{"formula": "RbC8", "sg": "Fddd", "xc": "r²SCAN+rVV10", "a [Å]": 4.946, "lattice constant b [Å]": 8.568, "lattice constant c [Å]": 22.360, "lab value": "a = 4.94, c = 22.73 Å (KC8 type, on the paper's own axes)"}
{"formula": "ZrIrSn", "sg": "P-62c", "xc": "DFT (r2SCAN)", "a [Å]": 7.343, "lattice constant c [Å]": 7.405, "lab value": "a = 7.321, c = 7.322 Å (single crystal, single-crystal X-ray diffraction)"}
{"formula": "Li2Mo2O5(SeO3)2", "sg": "Pmn2_1", "xc": "RPBE", "a [Å]": 8.568, "lattice constant b [Å]": 17.452, "lattice constant c [Å]": 20.190}
{"formula": "hexagonal GeO2", "xc": "rev-vdW-DF2", "a [Å]": 4.977, "lattice constant c [Å]": 5.713, "lab value": "a = 4.98 Å (quartz)"}
{"formula": "low-temperature GeS2", "sg": "Fdd2", "xc": "OFR2", "a [Å]": 11.669, "lattice constant b [Å]": 22.515, "lattice constant c [Å]": 7.039, "lab value": "a = 11.66, b = 22.34, c = 6.86 Å (diffraction, on the paper's own axes)"}
{"formula": "Ir3Ge7-type Mo3Sb7", "xc": "BEEF-vdW", "a [Å]": 9.709, "lab value": "a = 9.569 Å (cubic Ir3Ge7-type, 300 K, powder X-ray diffraction)"}
{"formula": "K3SmGa3B12S12I", "sg": "P6_322", "xc": "PBE0", "a [Å]": 12.948, "lattice constant c [Å]": 9.333, "lab value": "a = 12.921, c = 9.318 Å (293 K, diffraction)"}
{"formula": "Be3Mn4Si3O12S", "sg": "P-43n", "xc": "PBE+U", "a [Å]": 8.385, "lab value": "a = 8.29 Å (helvite, approximate, natural mineral)"}
{"formula": "SrB6", "sg": "Pm-3m", "xc": "hybrid DFT (HSE06)", "a [Å]": 4.183, "lab value": "a = 4.19 Å (cubic hexaboride)"}
{"formula": "Sb5O7I", "sg": "P2_1/c", "xc": "HSEsol", "a [Å]": 6.763, "lattice constant b [Å]": 12.719, "lattice constant c [Å]": 13.414, "β angle [°]": 121.61}
{"formula": "GdFeO3", "sg": "Pnma", "xc": "BLYP", "a [Å]": 5.742, "lattice constant b [Å]": 7.782, "lattice constant c [Å]": 5.413, "lab value": "a = 5.598, b = 7.671, c = 5.352 Å (295 K, powder XRD, on the paper's own axes)"}
{"formula": "PrB6", "sg": "Pm-3m", "xc": "optB86b-vdW", "a [Å]": 4.139, "lab value": "a = 4.133 Å"}
{"formula": "BiTaO4", "sg": "Pnna", "xc": "AM05", "a [Å]": 5.671, "lattice constant b [Å]": 11.795, "lattice constant c [Å]": 4.987, "lab value": "a = 5.638, b = 11.773, c = 4.961 Å (diffraction, on the paper's own axes)"}
{"formula": "Ba3ThSe7", "sg": "Imm2", "xc": "optB86b-vdW", "a [Å]": 5.811, "lattice constant b [Å]": 12.446, "lattice constant c [Å]": 9.508}
{"formula": "Ba4Ga4SnSe12", "sg": "P-421c", "xc": "r²SCAN+D4", "a [Å]": 13.699, "lattice constant c [Å]": 6.500, "lab value": "a = 13.607, c = 6.51 Å (153 K, diffraction)"}
{"formula": "Ru3Sn7", "sg": "Im-3m", "xc": "optB86b-vdW", "a [Å]": 9.409, "lab value": "a = 9.35 Å (D8f)"}
{"formula": "bytízite (Cu3SbSe3)", "xc": "MS2", "a [Å]": 7.977, "lattice constant b [Å]": 10.559, "lattice constant c [Å]": 6.697, "lab value": "a = 7.981, b = 10.604, c = 6.834 Å (powder, X-ray diffraction, on the paper's own axes)"}
{"formula": "η′-Cu6Sn5", "xc": "RPBE", "a [Å]": 11.247, "lattice constant b [Å]": 7.474, "lattice constant c [Å]": 10.062, "β angle [°]": 98.73, "lab value": "a = 11.022, b = 7.282, c = 9.827 Å (on the paper's own axes)"}
{"formula": "BeAlSiO4(OH)", "sg": "P2_1/c", "xc": "DFT (PBEsol)", "a [Å]": 4.634, "lattice constant b [Å]": 14.348, "lattice constant c [Å]": 4.790, "β angle [°]": 100.24, "lab value": "c = 4.633 Å (euclase, monoclinic, single crystal, 300 K, P21/a setting, single-crystal XRD, on the paper's own axes)"}
{"formula": "gamma-AgI", "xc": "DFT (PBE)", "a [Å]": 6.628, "lab value": "a = 6.49 Å (zincblende (B3))"}
{"formula": "KIO4", "sg": "I41/a", "xc": "hybrid DFT (HSE06)", "a [Å]": 5.815, "lattice constant c [Å]": 12.688, "lab value": "a = 5.73, c = 12.604 Å (tetragonal, H0_4)"}
{"formula": "tremolite (Ca2Mg5Si8O22(OH)2)", "xc": "revPBE", "a [Å]": 10.131, "lattice constant b [Å]": 18.400, "lattice constant c [Å]": 5.387, "β angle [°]": 103.85}
{"formula": "LiGaS2", "sg": "Pna21", "xc": "vdW-DF-cx", "a [Å]": 6.530, "lattice constant b [Å]": 7.870, "lattice constant c [Å]": 6.245, "lab value": "a = 6.519, b = 7.872, c = 6.238 Å (diffraction, on the paper's own axes)"}
{"formula": "MgGa2S4", "sg": "C2/c", "xc": "r²SCAN+rVV10", "a [Å]": 12.732, "lattice constant b [Å]": 22.542, "lattice constant c [Å]": 6.387, "β angle [°]": 108.67}
{"formula": "Na2Zn3(SeO3)4", "sg": "C2/c", "xc": "hybrid DFT (HSE06)", "a [Å]": 12.555, "lattice constant b [Å]": 6.732, "lattice constant c [Å]": 14.744, "β angle [°]": 89.91}
{"formula": "TlSe-type TlS", "xc": "HSE06+D3", "a [Å]": 7.673, "lattice constant c [Å]": 6.779, "lab value": "a = 7.79, c = 6.8 Å (TlSe type (B37), tetragonal, X-ray diffraction)"}
{"formula": "PbCl2-type ThS2", "sg": "Pnma", "xc": "optB86b-vdW", "a [Å]": 7.250, "lattice constant b [Å]": 4.260, "lattice constant c [Å]": 8.625, "lab value": "a = 7.267, b = 4.273, c = 8.615 Å (diffraction, on the paper's own axes)"}
{"formula": "FeSiO3", "sg": "Pbca", "xc": "r²SCANh", "a [Å]": 5.238, "lattice constant b [Å]": 18.420, "lattice constant c [Å]": 9.044, "lab value": "a = 5.239, b = 18.417, c = 9.073 Å (diffraction, on the paper's own axes)"}
{"formula": "NbCo3", "sg": "P6_3mc", "xc": "DFT (r2SCAN)", "a [Å]": 4.725, "lattice constant c [Å]": 15.588}
{"formula": "Ni2TiAl", "sg": "Fm-3m", "xc": "DFT (PBE)", "a [Å]": 5.900, "lab value": "a = 5.85 Å (L2_1 (Heusler))"}
{"formula": "ReO3-type ScF3", "xc": "PBE0", "a [Å]": 4.033, "lab value": "a = 4.016 Å (single crystal, 300 K, synchrotron X-ray diffraction)"}
{"formula": "livingstonite (HgSb4S8)", "xc": "HSEsol", "a [Å]": 21.409, "lattice constant b [Å]": 3.973, "lattice constant c [Å]": 30.020, "β angle [°]": 103.95}